Calculated properties

a fit to the RPA's screening (on r2SCAN's bands) gives LiSrCaMg2AlN4 [P21/m] an inverse range of the screening of 1.32 Å⁻¹.
r2SCAN+rVV10 gives Hg4TeSe2S [I-42m] a density of 7.90 g/cm³, an energy above competing phases of 30 meV/atom, a cohesive energy of 1.94 eV/atom and a states at Fermi level of 0.01 per eV per atom.
HSE06 predicts that scheelite lanthanum niobate has a theoretical least direct gap of 5.93 eV, a density of 5.80 g/cm³ and an energy above competing phases of -84 meV/atom. Experiment gives LaNbO4 (C2/c) an optical gap of 4.35 eV (from a fit that allows for excitons, at an unstated temperature, by diffuse reflectance, on a powder). Experiment gives LaNbO4 (monoclinic, C2/c) a density of 5.906 g/cm³ (powder, X-ray density, XRD unit cell).
r2SCAN+U predicts that LiNd3CuTi(SO4)4(TeO3)4 [P1] (remark: 4f moments left out; the magnetic order is undecided) has a largest atomic moment of 0.71 μB, a magnetisation of 0.02 T and a lead of parallel spins over the best other order of 0.0 meV per magnetic atom.
r²SCAN predicts that Ca5LaGe3 [Imm2] has a largest atomic moment of 0.03 μB, a magnetisation of 0.01 T and a size of the spin polarisation at Fermi level of 7 %.
r2SCAN+U predicts that CuMg6Ni11O18 [P-1] has a bulk modulus of 194 GPa.
HSE06 predicts that Bi2Ge2S5 [P-3m1] has a theoretical least direct gap of 1.09 eV and a theoretical band gap with spin-orbit coupling of 0.69 eV.
a learned potential, on slabs that it relaxed and DFT didn't predicts that Zr2Ge2SbTe [P4/nmm] has a mean surface energy of the equilibrium shape, from slabs that a learned potential relaxed and DFT didn't of 0.76 J/m², a share of the equilibrium shape on its main form of face, from slabs that a learned potential relaxed and DFT didn't of 63 %, a flatness of the equilibrium shape, from slabs that a learned potential relaxed and DFT didn't of 3.48, an elongation of the equilibrium shape, from slabs that a learned potential relaxed and DFT didn't of 1 and a sphericity of the equilibrium shape, from slabs that a learned potential relaxed and DFT didn't of 0.72.
HSE06 with spin-orbit coupling predicts that Be12GeSi8B3C9N3 [P31m] has a theoretical band gap of 1.20 eV.
r2SCAN+rVV10 predicts that Mg2CdZnSe4 [I-42m] has a magnetic moment of 0.00 μB/atom.
r²SCAN predicts that a (11-23) slab of rhenium heptoxide (Re2O7) [R-3] has a surface energy of 0.09 J/m2.
r²SCAN predicts that HfTaMn4 [P-6m2] has a magnetic moment of 0.00 μB/atom.